How well do first-principles methods describe dry ice (CO2)?

Poisson's ratio: lab: 0.26 (80 K) | calculated: rev-vdW-DF2 0.294; LDA 0.332; vdW-DF-cx 0.31; rVV10 0.312; PET-OMat-S+D3(BJ) (machine-learned potential) 0.361; r2SCAN+rVV10 0.297; BEEF-vdW 0.309; r2SCAN+D3(BJ) 0.284; optB88-vdW 0.299
Longitudinal speed of sound: lab: 2.9 km/s (80 K, sound velocity measurement by Yamashita and Kato) | calculated: r2SCAN+rVV10 3.4 km/s
Young's modulus: lab: 13.12 GPa (solid, 80 K) | calculated: rev-vdW-DF2 12.09 GPa; r2SCAN+rVV10 16 GPa; vdW-DF-cx 12.87 GPa; LDA 19.39 GPa; r2SCAN+D3(BJ) 16.94 GPa; rVV10 12.61 GPa; r²SCAN 11 GPa; optB88-vdW 15.95 GPa; PET-OMat-S+D3(BJ) (machine-learned potential) 5.48 GPa; BEEF-vdW 11.18 GPa